Computed values

formula; symmetry; system; experimental value; method; result
trigonal dimolybdenum carbide; No. 162; -; -; phonons alone in PBEsol, at 300 K; mean free path of electrons at 300 K 2.7 nm
double perovskite Cs2AgInF6; No. 225; -; -; r²SCAN, of the electrons alone, at long wavelengths; "refractive index 1.580; birefringence 0.000"
BaPdPtIn2; I4mm; -; -; DFT (LDA); energy of formation -0.6 eV/atom
Sr2PtAs; Fm-3m; -; -; DFT (r2SCAN); "least plasma energy over polarisations 4.18 eV; share of sunlight that a flat surface absorbs 50 %; plasmonic quality −ε1/ε2 at 633 nm 0.00; reflectance at 633 nm 22 %; transmittance of daylight through a film 10 nm thick 40 %"
rhombohedral calcium dialuminate; No. 148; -; CaAl4O7 (C2/c): volume = 12.43 Å³/atom (diffraction); r²SCAN+rVV10; volume 15 Å³/atom
trigonal InGaSeS; No. 164; -; -; DFT (r2SCAN); "computed Kane energy of the transition across the least direct gap 2.79 eV; computed height of the onset of absorption above the band gap 0.55 eV"
LiAlSiO4; P6422; -; -; r²SCAN+rVV10; "lowest optical vibration at Γ -34 cm⁻¹; highest vibration at Γ, with the longitudinal shift 1139 cm⁻¹"
RbNbCl6; R-3; element: Rb; -; r²SCAN+rVV10, harmonic; "lowest optical phonon at Γ (negative if imaginary) by r2SCAN 51 cm⁻¹; highest phonon at Γ without the LO shift by r2SCAN 368 cm⁻¹; lowest phonon among the waves that double the cell (negative if imaginary) by r2SCAN 33 cm⁻¹; most imaginary phonon (negative, or 0 if there is none) by r2SCAN 0 cm⁻¹; top of the phonon spectrum by r2SCAN 383 cm⁻¹; mean phonon frequency by r2SCAN 161 cm⁻¹"